* Hf2Ge [I4/mcm], Al_{Ge}, 1-in-8 replacement: r2SCAN+SOC (remark: doubtful: it includes the strain energy of another functional's geometry) substitution energy 0.98 eV
* Sr2Ni4GeSi [P-3m1]: MS-PBEl density of states within about 0.4 eV of the Fermi level 0.570 states/eV per atom
* Ta2CuAl5 [P4/mmm], Mn substituting for Cu, 1 in 4: HSE03 density of states within about 0.4 eV of the Fermi level 0.386 states/eV per atom, spin polarisation near the Fermi level 6.12 %, net spin moment of the cell 4.197 μB, largest spin moment on one atom 4.108 μB
* TiRuRhZn, (110) film, film thickness ~9 Å: vdW-DF-cx work function 4.36 eV
* Y2Pt6P(0001) [R-3m], 17.0 Å slab: DFT (PBEsol) density of states within about 0.2 eV of the Fermi level 0.309 states/eV per atom
* Li3H3N2 [Pm], O_{N} (4-fold site), 1-in-8 replacement: vdW-DF2 (remark: doubtful: it includes the strain energy of another functional's geometry) substitution energy -0.14 eV
* Sc5ZrRu6 [C2/m], Ti_{Sc} (site 3 of 3), 1-in-10 replacement: MACE-MPA-0 (machine-learned potential) substitution energy -0.51 eV
* Cu2PdSn [Pmn21]: DFT (PBEsol) density of states within about 0.4 eV of the Fermi level 0.353 states/eV per atom
* NbMo11Al4 [Amm2], neutral Mo vacancy (site 5 of 6), 32-atom cell: DFT (r2SCAN) density of states within about 0.4 eV of the Fermi level 0.541 states/eV per atom
* MgCdZn3Te5(11-20) [R3m], 4.4 Å slab: DFT (PBEsol) ionization potential 5.50 eV
* KGdTe4 [P4/nbm]: DFT (PBEsol) volume 33.2 Å³ per atom [experimental value: volume = 33.85 Å³/atom (diffraction)]
* Al6BAs7 [R3m], Be_{B}, 1-in-4 replacement: hybrid DFT (HSE06) calculated widest gap near the Fermi level 1.127 eV, calculated gap between filled and empty levels 0.000 eV